LDA run on L12 ScPt3 finished: near-Fermi-level density of states (DOS, window half-width ≈ 0.2 eV) = 0.635 states/eV per atom, avg. Fermi velocity vF = 4.116 10⁵ m/s
PW91 run on B2 RuAl finished: near-Fermi-level density of states (DOS, window half-width ≈ 0.2 eV) = 0.826 states/eV per atom, avg. Fermi velocity vF = 5.372 10⁵ m/s, directionally averaged bare plasma frequency = 7.622 eV, ρ0λ averaged over transport directions = 5.661 10⁻¹⁶ Ω m²
PBE run on zinc blende AlP (F-43m) finished: hole eff. mass (directional harmonic avg.) = 0.347 m₀
PBEsol run on CrB-type NbB finished: density ρ = 7.674 g/cm3, mean nearest-neighbor separation = 2.136 Å, unit-cell parameter a = 3.277 Å, b-axis length = 8.691 Å, c-axis length = 3.152 Å, Nb-site bond length averaged over the 7 nearest neighbours = 2.426 Å; vs measured: density 7.57 g/cm³ (δ, orthorhombic, theoretical density), a = 3.297, b = 8.722, c = 3.165 Å (on the paper's own axes)
PET-OMAD-S (machine-learned potential) run on rock-salt CsF (Fm-3m), at 1 GPa (remark: without LO-TO splitting) finished: highest phonon wavenumber at q = 0 (without LO–TO splitting) = 127 cm⁻¹; vs measured: CsF (Fm-3m): highest zone-centre phonon 127 cm⁻¹ (film, far-infrared transmission)
HSE06@PBE run on cubic ZnS, at 2.5 GPa finished: calculated Eg^dir = 3.549 eV; vs measured: ZnS (zinc blende, F-43m) at ambient pressure: band gap 3.68 eV (direct, bulk)
PET-OMAD-S (machine-learned potential) run on Ir finished: shear modulus (VRH average) = 260.1 GPa, Hill Young's modulus EH = 637.1 GPa, elastic tensor component C11 = 675.3 GPa, elastic tensor component C12 = 240.9 GPa, elastic tensor component C44 = 293.4 GPa, Poisson's ratio (Voigt–Reuss–Hill average) = 0.225; vs measured: shear modulus 209 GPa (polycrystal, 298 K), Young's modulus 515 GPa (fcc), C11 580 GPa (single crystal, 300 K), C12 242 GPa (single crystal, 300 K), C44 262 GPa (fcc), Poisson's ratio 0.26 (fcc, 293 K)
LDA run on Lu3InC (Pm-3m) finished: near-Fermi-level density of states (DOS, window half-width ≈ 0.2 eV) = 0.151 states/eV per atom
HSE06 run on CsAu (Pm-3m), +1% biaxial strain in the (001) plane finished: calculated energy gap = 1.0 eV; vs measured: unstrained CsAu (Pm-3m): optical gap 2.5 eV (strong excitonic absorption threshold, weaker absorption at lower energies, optical absorption)
PBEsol run on ScAg2Al (Fm-3m) finished: calculated energy gap = 0.0 eV
PBEsol run on rutile SnO2 (P42/mnm) finished: unit-cell parameter a = 4.773 Å, c-axis length = 3.216 Å, density ρ = 6.829 g/cm3, mean nearest-neighbor separation = 2.067 Å, mean interatomic distance between tin and its 6 nearest neighbouring atoms = 2.071 Å; vs measured: a = 4.74 Å, density 7 g/cm³ (cassiterite, synthetic)
PBEsol run on B2NP (P-4m2) finished: lowest Γ-point phonon frequency excluding acoustic modes (imaginary reported as negative) = 402.6 cm⁻¹